[rev-vdW-DF2] CaPdTe in P-6m2: elastic Debye temperature = 173.8 K
[PET-OMAD-S (machine-learned potential)] K₂TlGaSe₆ in Cm: elastic Debye temperature = 147.4 K
[PBEsol] KNaSn₂Br₆ in R3: elastic Debye temperature = 107.0 K
[PBEsol] K₄HClBr₂ in P2/m: elastic Debye temperature = 201.8 K
[PBEsol] RuAl2 in Fddd: elastic Debye temperature = 578.3 K [lab value: Debye temperature = 520 K (orthorhombic TiSi2 type, ceramic, from elastic constants, ultrasonic pulse echo)]
[PBEsol] HfTiSi in Ima2: elastic Debye temperature = 448.3 K
[SevenNet-l3i5 (machine-learned potential)] Sr4PbTeSe4 in I4/m: elastic Debye temperature = 199.2 K
[PBEsol] Sr₂ZrTiO₆ in C2/m: elastic Debye temperature = 498.7 K
[PBEsol] ScHf₂NbO₈ in I-4: elastic Debye temperature = 355.8 K
[r2SCAN] CuCdInS₃ in Cm: elastic Debye temperature = 257.1 K
[MACE-MPA-0 (machine-learned potential)] Ga₄AlP₄As in Imm2: elastic Debye temperature = 390.8 K
[PET-OMAD-S (machine-learned potential)] BaPbW₂O₆ in Fm-3m: elastic Debye temperature = 353.5 K
[PBEsol] Zn₅SeTe₄ in I-4m2: elastic Debye temperature = 232.1 K
[PBEsol] CaFeS2O8 in C2/m: elastic Debye temperature = 456.0 K
[PBEsol] Li2LaAlO4 in I-42m: elastic Debye temperature = 517.8 K
[PBEsol] Lu2ZrIn in P4/mmm: elastic Debye temperature = 240.5 K
[LDA] BaCa₃S₄ in P4/mmm: elastic Debye temperature = 379.9 K
[PBEsol] CuAl₃Sb₂Te₂ in P-4m2: elastic Debye temperature = 259.7 K
[PBEsol] Be₃MgS₃Se in P3m1: elastic Debye temperature = 474.5 K
[PBEsol] TaPd in P4/mmm: elastic Debye temperature = 317.8 K
[PBEsol] K₂HgBr₂Cl₂ in C2/m: elastic Debye temperature = 148.0 K
[PBEsol] In₂PdNi in P4/mmm: elastic Debye temperature = 254.8 K
[HISS] Sn₃Se₄ in Pbam (remark: doubtful: it relaxed to a cell whose proportions differ from the given one's by over 8%): elastic Debye temperature = 175.5 K
[PBEsol] SrIn₃ in R-3m: elastic Debye temperature = 145.9 K
[PBEsol] Hf3MoN4 in Pmm2: elastic Debye temperature = 529.0 K
[PBEsol] Cd₄Mg₃Se₂Te₅ in R3m: elastic Debye temperature = 175.0 K
[LDA] RbTlIn2Cl4 in P2/m: elastic Debye temperature = 142.9 K
[PBEsol] Cu₃VS₃Se in R3m: elastic Debye temperature = 305.4 K
[PBEsol] CuMg₂AlS₄ in I-42m: elastic Debye temperature = 361.2 K
[MACE-MPA-0 (machine-learned potential)] In₅Al₃P₈ in Cm: elastic Debye temperature = 346.9 K
[PBEsol] PdPt₃Ag in C2/c: elastic Debye temperature = 244.9 K
[HISS+SOC] AuCu₂VSe₄ in P-42m: elastic Debye temperature = 204.2 K